Calculated properties

1. FrAg3S2 in P-3m1, neutral Ag interstitial, 36-atom cell: RS-DDH computed largest gap near E_F 1.294 eV, computed occupied-unoccupied gap 0.795 eV, total spin moment per cell 1 μ_B, highest spin magnetic moment among all atomic sites 0.229 μ_B
2. monoclinic CaSnP2O8 in C2/m, No. 12, Si-on-P substitution (Si_P), 1 out of 6: HISS (remark: doubtful) computed largest gap near E_F 3.454 eV
3. monoclinic AgNCO in P21/m, No. 11: HSE06+D3(BJ) computed largest gap near E_F 4.475 eV, computed occupied-unoccupied gap 4.475 eV
4. monoclinic Ba2Hf3O8 in C2/m, No. 12, S-on-O substitution (S_O) (site 1 of 3), 1 out of 16: HSE06 computed largest gap near E_F 5.201 eV, computed occupied-unoccupied gap 5.201 eV
5. trigonal Cd2HgS3 in P3m1, No. 156, neutral Hg on the Cd site (Hg_Cd) (site 2 of 2), calculated in a cell of 24 atoms: r²SCAN computed largest gap near E_F 0.637 eV, computed occupied-unoccupied gap 0.637 eV
6. rhombohedral CaAl2B2O7 in R32, No. 155, In-on-Al substitution (In_Al), 1 out of 8: LDA computed largest gap near E_F 4.074 eV, computed occupied-unoccupied gap 4.074 eV
7. NaH4AsO5 in P21/m: TASK computed largest gap near E_F 6.324 eV, computed occupied-unoccupied gap 6.324 eV
8. rhombohedral In3Ga6As8Te in R3m, No. 160, two solute atoms far from each other: HSE06 computed largest gap near E_F 0.601 eV, computed occupied-unoccupied gap 0.000 eV
9. gittinsite (CaZrSi2O7), Sb-on-Si substitution (Sb_Si), 1 out of 6: N12-SX computed largest gap near E_F 2.399 eV, computed occupied-unoccupied gap 1.896 eV, total spin moment per cell 1 μ_B, highest spin magnetic moment among all atomic sites 0.366 μ_B
10. monoclinic GaAlO3 in Cm, No. 8, Hg-on-Ga substitution (Hg_Ga) (site 2 of 3), 1 out of 9: r2SCANh computed largest gap near E_F 2.396 eV, computed occupied-unoccupied gap 1.294 eV, total spin moment per cell 1 μ_B, highest spin magnetic moment among all atomic sites 0.246 μ_B [measured: GaAlO3 (alloy, R-3c): band gap 6.45 eV (film, XPS energy-loss onset)]
11. SrMg2H6 in P4/mmm: evGW0@r2SCAN computed largest gap near E_F 5.115 eV, computed occupied-unoccupied gap 5.115 eV
12. orthorhombic CdZn7Se2Te6 in Pmm2, No. 25, neutral missing Zn atom (v_Zn) (site 5 of 5), calculated in a cell of 32 atoms: HSE06 computed largest gap near E_F 1.880 eV, computed occupied-unoccupied gap 0.000 eV
13. orthorhombic Ca2LaTaN4 in Pmn21, No. 31, P-on-N substitution (P_N) (site 3 of 3), 1 out of 16: r2SCAN+rVV10 computed largest gap near E_F 2.439 eV, computed occupied-unoccupied gap 2.439 eV
14. orthorhombic SrCuBiS3 in Cmcm, No. 63: HSE06 computed largest gap near E_F 2.365 eV, computed occupied-unoccupied gap 2.365 eV
15. monoclinic ZnAu2F8 in P21/c, No. 14, Ag-on-Zn substitution (Ag_Zn), 1 out of 4: PBE0 (remark: doubtful) computed largest gap near E_F 3.022 eV
16. InGa3S4 in R3m, neutral S vacancy (site 1 of 4), 32-atom cell: DD-RSH-CAM computed largest gap near E_F 1.283 eV, computed occupied-unoccupied gap 1.283 eV